Crystal, Symmetry, System, Theory, Result, expt.
MoTa2C3, P-3m1, -, PBE, density of states within about 0.2 eV of the Fermi energy 0.408 states/eV per atom, -
face-centered cubic iridium, -, -, optB88-vdW, density of states within about 0.2 eV of the Fermi energy 0.968 states/eV per atom; average Fermi velocity 7.686 10⁵ m/s; polarization-averaged intraband plasma energy 10.43 eV; ρ0λ averaged over transport directions 3.733 10⁻¹⁶ Ω m², "Ir (Fm-3m): product of resistivity and mean free path 3.8 10⁻¹⁶ Ω m² (film, 295 K, by Fuchs' model, Fuchs-Sondheimer fit of resistivity against thickness)"
VNb₂CN₂, I4/mmm, fixed ZrNb₂CN₂ cell, r²SCAN, "density of states within about 0.2 eV of the Fermi energy 0.559 states/eV per atom; polarization-averaged intraband plasma energy 6.438 eV; Drude ħω_p (ab-plane component) 7.781 eV; bare c-axis plasma frequency ωp,c 1.801 eV; ρ0λ averaged over transport directions 7.113 10⁻¹⁶ Ω m²; ρ0λ within the basal plane 4.880 10⁻¹⁶ Ω m²", -
NbAl₂Ir, P4/mmm, -, PBE, density of states within about 0.2 eV of the Fermi energy 0.560 states/eV per atom; average Fermi velocity 4.790 10⁵ m/s, -